Calculated properties

r2SCAN+rVV10, averaged at 300 K predicts that Cu2HfBr6 (R-3) has an average hole effective mass of 2.72 m_e. r2SCAN+rVV10 predicts that YCI (C2/m) has an average volume per atom of 25 Å³ per atom. Measurements on YCI (C2/m) find a volume of 24.03 Å³/atom (diffraction). DFT (r2SCAN) gives Lu5NiPb3 (P63/mcm) a ΔEf of -0.6 eV per atom. r2SCAN+rVV10 gives TaO2(ClO2) (P21/m) (remark: without LO-TO splitting) a highest Γ-point phonon frequency of 942 cm⁻¹. r2SCAN+rVV10 gives CuAlSn2P4 (I-4) an average electron effective mass of 0.36 m_e. DFT (r2SCAN) gives ZrGa (I41/amd) a net spin moment of 0.0 μB/atom. DFT (PBEsol) predicts that Mg3Au2Bi (P4/mmm) has a resistivity ρ at 300 K of 11 μΩ cm. r2SCAN+rVV10 gives Lu2CCl2 (R-3m) (remark: without LO-TO splitting) a highest Γ-point phonon frequency of 562 cm⁻¹. r2SCAN+rVV10 predicts that NaAlTe2 (Pna21) has a ΔEf of -0.8 eV per atom. DFT (r2SCAN) predicts that monoclinic WO3 (P21/c) has a ΔEf of -2.3 eV per atom. In the lab, it shows a formation enthalpy of -847.9 kJ/mol, or -2.197 eV/atom (298 K). DFT (r2SCAN) predicts that cubic Laves phase LaRh2 has an average volume per atom of 19 Å³ per atom. Experiment gives it a volume of 18.63 Å³/atom (diffraction). DFT (PBEsol) predicts that Ti2MoTc (Fm-3m) has an average volume per atom of 15 Å³ per atom. r2SCAN+rVV10 predicts that CuAlGeTe4 (I-4) has a four-phonon scattering fraction for heat-carrying modes at 300 K from the Boltzmann transport equation with r2SCAN of 9 % and a lattice contribution to the thermal conductivity at 300 K, maximized over direction (Boltzmann equation, r2SCAN functional) of 5.62 W m⁻¹ K⁻¹. DFT (r2SCAN) predicts that ThIrAu (P4/nmm) has a volumetric mass density of 16.09 g/cc, a cohesive energy of 6.36 eV per atom and a density of states at the Fermi level of 0.387 per eV per atom. r2SCAN+rVV10 predicts that K6HgSe4 (P63mc) has a static dielectric constant ε0 of 8. DFT (r2SCAN) gives V2ZnB2 (Cmmm) a calculated bandgap energy of 0.0 eV. r2SCAN+rVV10 predicts that BiInTe3 (R3m) has a lowest optical phonon frequency of 15 cm⁻¹ and a highest zone-centre vibrational frequency including the LO shift of 206 cm⁻¹. r2SCAN+rVV10 predicts that KTlGe (P42/mmc) has an average volume per atom of 33 Å³ per atom. hybrid DFT (HSE06) gives RbCuS (Cmcm) a net spin moment of 0.0 μB/atom. r2SCAN+rVV10 predicts that KRuAs (P4/nmm) has a volumetric mass density of 4.23 g/cc, a formation energy with respect to competing phases of 6 meV atom⁻¹, a cohesive energy of 4.00 eV per atom and a density of states at the Fermi level of 0.40 per eV per atom. r2SCAN, averaged at 300 K gives GeO2 (I41/amd) an average hole effective mass of 2.827 m_e. optB86b-vdW gives CaY2S2F4 (I4mm) a calculated bandgap energy of 0.9 eV. DFT (r2SCAN) gives CsAsO2 (I-4) a ΔEf of -1.6 eV per atom. hybrid DFT (HSE06) gives Zn2GeO4 (P4122) (carriers: electrons) a smallest HSE06-calculated vertical energy difference between the electron band and the next band near the CB edge of 2.79 eV and a minimum direct CB1–CB2 splitting near the CBM (HSE06, up to 5 eV) of 2.79 eV. DFT (r2SCAN) predicts that TlInCl2 (Pmmn) has a r2SCAN electronic dielectric constant of 5.38. the Bethe-Salpeter equation (on r2SCAN's bands) gives InAlSiO4 (P63) a BSE-calculated electron–hole binding energy of the lowest-lying spin-singlet exciton of 0.668 eV, an energy separation from S1 to the first bright excitonic state of 0.000 meV, a splitting between the lowest singlet and the first non-dark singlet of 0.000 meV, a total oscillator strength of the first bright excitonic transition of 5.84 per nm³, a first bright exciton's oscillator strength in its most strongly absorbed polarisation of 8.8 per nm³ and an E(S1) − E(T1) of 984.8 meV. DFT (r2SCAN) gives AgCrGeS4 (Imma) a ΔEf of -0.6 eV per atom. r2SCAN, for the best-conducting or the mean polarisation predicts that Na5LiSn2 (I-42d) has an energy of the lowest-lying plasmon mode for the most conducting or the mean polarization of 1.57 eV. r2SCAN+rVV10 predicts that HfIn2SiTe (P4/nmm) has a ΔEf of -0.5 eV per atom. DFT (PBEsol) gives ZnAl (P4/nmm) a ρel-ph (T = 300 K, lowest-resistivity direction) of 3.58 μΩ cm, a ratio of the largest to the smallest principal resistivity of 1.51, a phonon-limited electrical resistivity at 77 K from the Ziman formula of 0.60 μΩ cm, a phonon-limited TCR at 300 K of 0.369 % per K, a Drude relaxation time at 300 K of 11.4 fs and a Drude plasma frequency ωp from PBEsol of 10.31 eV. hybrid DFT (HSE06) gives K2HfF6 (Fm-3m) a ΔEf of -3.5 eV per atom. DFT (r2SCAN) predicts that TaSbO4 (Pna21) has an optical dielectric constant of 5.33, a lowest optical phonon frequency at Γ of 41 cm⁻¹, a highest zone-centre vibrational frequency including the LO shift of 930 cm⁻¹ and a mean polar phonon frequency of 63 cm⁻¹.